formula	space group	system	method	remark	result	experimental value
TiTaB2	Amm2	-	r2SCAN	-	density 9.57 g/cm³; energy above competing phases -10 meV/atom; cohesive energy 7.14 eV/atom; states at Fermi level 0.36 per eV per atom	-
KTi5Se8	C2/m, monoclinic	-	r2SCAN	the magnetic order is undecided	largest atomic moment 0.73 μB; magnetisation 0.00 T; size of the spin polarisation at Fermi level 0.00 %; lead of parallel spins over the best other order -1 meV per magnetic atom	-
Sc$_2$ZrTl$_2$B$_4$	P$\bar{3}$m1, #164	-	r2SCAN	-	net moment 0.00 μB per atom	-
B20 FeGe	-	-	r2SCAN	-	net moment 0.00 μB per atom	saturation moment per atom 0.5 μB (cubic B20)
BeHfTe	P4/nmm	-	r2SCAN	-	largest atomic moment 0.30 μB; magnetisation 0.00 T; size of the spin polarisation at Fermi level 0.00 %; lead of parallel spins over the best other order -15 meV per magnetic atom	-
MgNi$_2$O$_4$	Cccm, #66	-	r²SCAN+U	-	net moment 0.00 μB per atom	-
ZnTiNb$_2$O$_8$	P$\bar{4}$m2, #115	-	r2SCAN	-	net moment 0.00 μB per atom	-
Bi$_2$Cr$_3$O$_{12}$	C2/c, #15	-	r²SCAN+rVV10	-	energy of formation -1.66 eV per atom	-
K$_2$Ta$_3$Ru$_8$In$_2$Sn$_5$	P$\bar{4}$m2, #115	-	r²SCAN+rVV10	-	mean surface energy of the equilibrium shape 0.29 J/m²; share of the equilibrium shape on its main form of face 85 %; flatness of the equilibrium shape 11.51; elongation of the equilibrium shape 1; sphericity of the equilibrium shape 0.41	-
CsAlTe$_2$	I$\bar{4}$2d, #122	(101) facet	r²SCAN+rVV10	-	surface energy 0.38 J/m²	-
CuPSe$_2$	P2$_1$/c, #14	-	r²SCAN+rVV10	-	energy of formation -0.18 eV per atom	-
TlBa$_2$F$_7$	R$\bar{3}$, #148	-	r2SCAN	-	volume 16.9 Å³ per atom	-
CuSiO$_3$	P4/m, #83	(130) facet	r²SCAN+U+rVV10	-	surface energy 0.23 J/m²	-
Mg$_2$FeO$_3$	P$\bar{3}$m1, #164	-	HSE06	-	calculated band gap 2.72 eV	-
MgNi$_4$O$_8$	R$\bar{3}$m, #166	(0001) facet	band alignment (HSE06, as a correction to r²SCAN+U+rVV10)	about 1.9 eV more on a face of like energy; a learned potential puts a cut that couldn't be used 0.11 J/m² lower	barrier for holes from silicon by HSE06 at the most stable face -0.23 eV	-
BaMg$_3$Ga$_2$Ge$_2$O$_{10}$Cl$_2$	P2$_1$/m, #11	-	HSE06 with spin-orbit coupling where it matters, over all directions	-	mean electron mass 0.38 electron masses	-
Sm$_{23}$Mg$_4$Pt$_7$	P6$_3$mc, #186	H$_\text{i}$ center	r2SCAN	4f moments left out	binding energy of one added H atom 0.93 eV; volume that one added H atom takes up 3.4 Å³; change of the cell's net moment with one H atom added -1.3 μB	-
HfO$_2$	Pca2$_1$, #29	-	HSE06	-	energy of formation -3.61 eV per atom	HfO2 (phase not stated): formation enthalpy -273.6 kcal/mol (298.15 K, combustion calorimetry)
Cd$_7$Zn$_2$(OH)Se$_2$S$_6$Cl	Cmc2$_1$, #36	-	HSE06+D3	-	energy of formation -0.83 eV per atom	-
Ti$_3$Cd$_2$B$_4$	P$\bar{3}$m1, #164	-	r2SCAN	-	mean surface energy of the equilibrium shape 1.62 J/m²; share of the equilibrium shape on its main form of face 48 %; flatness of the equilibrium shape 2.3; elongation of the equilibrium shape 1; sphericity of the equilibrium shape 0.83; formation energy of a 5 nm particle -0.576 eV per atom	-
Co$_5$Al$_3$	P4/mmm, #123	double counting: fixed, kelvin: 600	r²SCAN+DMFT at 600 K with a fixed double counting	-	magnetic ions' share of the states at the poorer edge of the gap by DMFT, taken as 0 if there is no gap or a wide band sets it 0.00 %	-
Ta$_2$Ge$_3$Si	P3$_1$12, #151	-	r2SCAN	-	energy of formation -0.24 eV per atom	-
NaNbN$_2$	C2/c, #15	-	r2SCAN	-	shear modulus 74 GPa; Young's modulus 181 GPa	-
LiBaBeO(BO$_3$)	P31c, #159	-	r2SCAN	-	shear modulus 50.4 GPa; Young's modulus 130 GPa	-